DFT results

Pt<sub>2</sub>AuCu (space group #166) / PET-OMAD-S (machine-learned potential) / cell volume per atom: 14.7 Å3/atom
Pd<sub>2</sub>CuAl<sub>3</sub> (space group #164) / DFT-r2SCAN / cell volume per atom: 13.8 Å3/atom
BaCaSnP<sub>2</sub> (space group #36) / DFT-HSE06 / cell volume per atom: 28.4 Å3/atom
ordered Mg<sub>0.8</sub>Zn<sub>0.2</sub>Y (space group #123) / DFT-r2SCAN / cell volume per atom: 26.7 Å3/atom
BeZn<sub>2</sub>STe<sub>2</sub> (space group #186) / DFT-HSE06 / cell volume per atom: 23.7 Å3/atom
HoSF (space group #129) / DFT-PBEsol / cell volume per atom: 15.7 Å3/atom; vs experimental value: volume 16.11 Å³/atom (diffraction)
Hf<sub>3</sub>Zr<sub>5</sub>Au<sub>8</sub>In<sub>4</sub> (space group #38) / DFT-HSE06 / cell volume per atom: 20.1 Å3/atom
Sb<sub>2</sub>SnTe<sub>4</sub>Se (space group #1) / r²SCAN+D3(BJ) / cell volume per atom: 36.5 Å3/atom